DFT results

GFN1-xTB (tight binding) gives ordered InP0.4As0.6 (#160) a volume per atom of 27.4 Å^3/atom.
DFT (PBE) predicts that YGaAlN3 (Imm2) has a volume per atom of 11.2 Å^3/atom.
DFT (PBE) predicts that NiAs-type aluminum phosphide ((0001) in-plane biaxial strain of +1%) has a volume per atom of 16.6 Å^3/atom.
MACE-MPA-0 (machine-learned potential) gives CoRu3 (#187) a volume per atom of 13.2 Å^3/atom.
PET-OMat-S (machine-learned potential) predicts that Ir6ReV (#187) ((10-10) in-plane biaxial strain of -0.75%) has a volume per atom of 14.2 Å^3/atom.
DFT (PBE) predicts that Ni3Pd2RuFe2 (#25) ((010) in-plane biaxial strain of +1.5%) has a volume per atom of 13.0 Å^3/atom.
DFT (PBEsol) gives bcc cesium (uniaxial [001] strain of -2.4%) a volume per atom of 108.4 Å^3/atom. As measured, unstrained Cs (Im-3m) has a volume of 111.66 Å³/atom (78 K, diffraction).
r2SCAN meta-GGA gives CdBa2GeO5 (#25) a volume per atom of 16.9 Å^3/atom.
WC gives Cd4SSeTe2 (#156) ((0001) in-plane biaxial strain of -0.75%) a volume per atom of 29.9 Å^3/atom.
rigid-ion Morse (force field) predicts that Ti2ZrBa3O9 (#99) (remark: doubtful) has a volume per atom of 13.5 Å^3/atom.
DFT-LDA predicts that Ru2MoTiN2 (#99) has a volume per atom of 11.5 Å^3/atom.
revPBE+D3(BJ) predicts that HgCdSSe (#160) (uniaxial [0001] strain of -1.5%) has a volume per atom of 26.9 Å^3/atom.
PET-OMat-S (machine-learned potential) predicts that AlSb (Pmmn) has a volume per atom of 23.6 Å^3/atom. In the lab, AlSb (F-43m) shows a volume of 28.86 Å³/atom (diffraction).
SevenNet-0 (machine-learned potential) gives W2CdMgO8 (#3) a volume per atom of 12.4 Å^3/atom.
PET-OMAD-S (machine-learned potential) predicts that β-Y2Si2O7 (C2/m) has a volume per atom of 13.0 Å^3/atom. When Y2Si2O7 (C2/m) is measured, the volume is 12.92 Å³/atom (280 K, diffraction).
SevenNet-0 (machine-learned potential) gives LaH2F (#191) (uniaxial [11-20] strain of +0.8%) a volume per atom of 17.7 Å^3/atom.
MACE-MPA-0 (machine-learned potential) gives ZrSnPb2O6 (#225) a volume per atom of 14.4 Å^3/atom.
r2SCAN meta-GGA gives ordered HgS0.5Te0.5 (#115) a volume per atom of 30.6 Å^3/atom.
SevenNet-0 (machine-learned potential) gives ordered Hf0.25Zr0.75S2 (#65) a volume per atom of 20.4 Å^3/atom.
PET-MAD-S 1.6 (machine-learned potential) predicts that AlGa2N3 (#8) (uniaxial [100] strain of +3%) has a volume per atom of 11.2 Å^3/atom.
DFT (PBE) gives TiNb2ZrSi4 (#25) a volume per atom of 16.2 Å^3/atom.
DFT (PBEsol) predicts that GdGaAl2O6 (Cm) has a volume per atom of 11.3 Å^3/atom.
MACE-MPA-0+D3(BJ) (machine-learned potential) gives BiSc2LaO6 (#146) a volume per atom of 13.7 Å^3/atom.
DFT (PBE) predicts that CaC2-type lanthanum dicarbide (pressure: 8 GPa) has a volume per atom of 15.8 Å^3/atom. When LaC2 (I4/mmm) at ambient pressure is measured, the volume is 16.95 Å³/atom (diffraction).
DFT (PBEsol) gives Fe2O3 (R-3c) (+1.6% biaxial strain in the (0001) plane) (remark: doubtful: the run may have ended in a false, metastable or unconverged electronic or spin state) a volume per atom of 8.7 Å^3/atom. Experimentally, unstrained Fe2O3 (R-3c) has a volume of 10.09 Å³/atom (diffraction).
PBE+U predicts that CrTi2Ag6F18 (#164) has a volume per atom of 15.8 Å^3/atom.
DFT (PBEsol) predicts that ordered AlAs0.5Sb0.5 (#160) has a volume per atom of 25.9 Å^3/atom.
DFT (PBEsol) gives ordered Zr0.6Hf0.4O2 (#12) a volume per atom of 10.7 Å^3/atom.
PBE+D3(BJ) predicts that Sn2Zr2S7Se (#156) has a volume per atom of 22.7 Å^3/atom.
Stillinger-Weber (force field) predicts that ZnTe (P63mc) has a volume per atom of 28.4 Å^3/atom. As measured, ZnTe (F-43m) has a volume of 28.22 Å³/atom (diffraction).
PET-OMAD-S (machine-learned potential) gives ordered Si1.5Ge0.5C (#119) (uniaxial [110] strain of +1.6%) a volume per atom of 13.3 Å^3/atom.
DFT (PBEsol) gives face-centered cubic gold a volume per atom of 17.0 Å^3/atom. In the lab, it shows a volume of 16.96 Å³/atom (diffraction).